Calculated properties

1. wurtzite CdS [P63mc]: PBEsol B0 61 GPa; vs observed: bulk modulus 62 GPa (wurtzite, 298 K)
2. SnGeS2 [P4/mmm]: PET-MAD-S 1.6 (machine-learned potential) B0 56 GPa
3. Cd2YCP [P4mm, #99]: PET-OMAD-S (machine-learned potential) B0 63 GPa
4. Pd2PSb2Cl [P2_1, #4]: PET-OMat-S (machine-learned potential) B0 75 GPa
5. Ba2TaSnO6 [P4/mmm, #123]: MACE-MPA-0 (machine-learned potential) B0 99 GPa
6. Ga5ScN6 [P3m1, #156]: PBE B0 163 GPa
7. SrI2 [Fm-3m, #225]: PBEsol B0 25 GPa
8. Cu2GaAlO4 [P-3m1, #164]: PBE B0 159 GPa
9. NiO [R-3m, #166]: PBEsol+U B0 226 GPa; vs observed: bulk modulus 203 GPa (powder, synchrotron x-ray diffraction to 8 GPa)
10. rock-salt SnSb [Fm-3m]: r2SCAN B0 57 GPa
11. ε-GaSe: PET-MAD-S 1.6+D3(BJ) (machine-learned potential) B0 32 GPa; vs observed: bulk modulus 35.5 GPa (synchrotron X-ray diffraction in a diamond anvil cell)
12. HgZnSe2 [P3m1]: LDA B0 62 GPa
13. Ni: SevenNet-0 (machine-learned potential) B0 225 GPa; vs observed: bulk modulus 176 GPa (polycrystal, annealed, commercial purity)
14. wurtzite InP: PBE B0 60 GPa; vs observed: InP (F-43m): bulk modulus 72.5 GPa
15. Ga3InO6 [R3, #146]: PBE B0 179 GPa
16. HfZr4O10 [I4/mmm, #139]: SevenNet-l3i5+D3(BJ) (machine-learned potential) B0 240 GPa
17. BaLi2SnSe4 [I-42m]: PET-OMat-S (machine-learned potential) B0 30 GPa
18. RuRhNiAl [F-43m]: PET-OMat-S (machine-learned potential) B0 203 GPa
19. wurtzite AlAs [P63mc]: PET-OMat-S (machine-learned potential) B0 67 GPa; vs observed: AlAs (F-43m): bulk modulus 78.1 GPa
20. Ga5AlAs3Sb3 [R3, #146]: PET-OMat-S (machine-learned potential) B0 49 GPa
21. Hf3W3CN5 [P3m1, #156]: PET-OMat-S (machine-learned potential) B0 293 GPa
22. ZrTiH2 [Pmmm, #47]: RPBE B0 113 GPa
23. VNiCu [Imm2, #44]: PET-OMat-S (machine-learned potential) B0 179 GPa
24. β-brass (CuZn) [Pm-3m, #221]: LDA B0 153 GPa; vs observed: bulk modulus 116.2 GPa (298 K, adiabatic)